First-principles data

compound, space group, system, lab value, method, remark, result
zinc-blende mercury selenide, #216, (110)-plane biaxial strain: -2%, unstrained HgSe (F-43m): band gap 0.0 eV (zero-gap material), TPSSh, -, calculated Eg^dir 0.212 eV; average of the two in-plane principal stresses (tension taken as positive) -1.448 GPa
tetragonal ScSnTe, #129, -, -, DFT-LDA, -, heat of formation -0.87 eV/atom
tetragonal In2Al2AsBi3, #115, -, -, DFT-LDA, -, average volume per atom 31.1 Å³/atom
cubic Ca2VO4, #227, -, -, SOGGA, -, average volume per atom 13.0 Å³/atom
orthorhombic hafnium oxide, #61, -, HfO2 (phase not stated): static permittivity 25 (bulk value), GGA-PBEsol, -, low-frequency dielectric constant 18.9
monoclinic CsTlIn2I4, #10, -, -, GGA-PBEsol, doubtful, reciprocal of the direction-averaged inverse hole effective mass 0.925 mₑ
orthorhombic PdNi5, #65, -, -, PET-OMat-S (machine-learned potential), -, modulus of rigidity (Hill average) 82.09 GPa; aggregate Young's modulus Y (VRH) 216.0 GPa; Poisson's ratio (Voigt–Reuss–Hill average) 0.316; aggregate compressional wave velocity VP 5.650 km s⁻¹; aggregate shear-wave velocity VS 2.932 km s⁻¹; θD^el 431.7 K
tetragonal BeZn2CdSe4, #111, -, -, GGA-PBEsol, -, average high-frequency dielectric constant 7.154; directionally averaged long-wavelength refractive index 2.675
tetragonal Y4ZnGa3, #123, -, -, GGA-PBEsol, -, calculated E_gap 0.00 eV
hexagonal FrScTe2, #194, -, -, MS0, -, reciprocal of the direction-averaged inverse hole effective mass 0.414 mₑ
monoclinic Ga2AlPTe3, #8, -, -, r2SCAN meta-GGA, -, lattice parameter a 13.59 Å; cell length b 4.077 Å; lattice constant c 7.144 Å; ρ 4.926 g cm⁻³; mean NN distance 2.495 Å; lattice angle β of the conventional cell 98.88 deg
scheelite-type lutetium orthovanadate, -, -, "LuVO4 (I41/amd): optical gap 3.76 eV (at an unstated temperature, by optical absorption, on a single crystal)", mBJ, -, calculated Eg^dir 3.497 eV
orthorhombic ZrV3C4, #47, -, -, PET-OMat-S (machine-learned potential), -, modulus of rigidity (Hill average) 162.9 GPa; aggregate Young's modulus Y (VRH) 403.7 GPa; Poisson's ratio (Voigt–Reuss–Hill average) 0.239; aggregate compressional wave velocity VP 8.869 km s⁻¹; aggregate shear-wave velocity VS 5.195 km s⁻¹; θD^el 794.8 K
LaScP, I4/mmm, -, -, r2SCAN meta-GGA, -, heat of formation -1.18 eV/atom
cubic TiNH, #216, shear strain of +4.5% between the [001] and [110] directions, -, DFT-LDA, -, strain energy Es -0.165 meV atom⁻¹; τ_shear 1.684 GPa
ZnGa4P4S, R3m, "+1.5% biaxial strain in the (11-20) plane, other dimensions held", -, r2SCAN meta-GGA, -, calculated Eg^dir 1.827 eV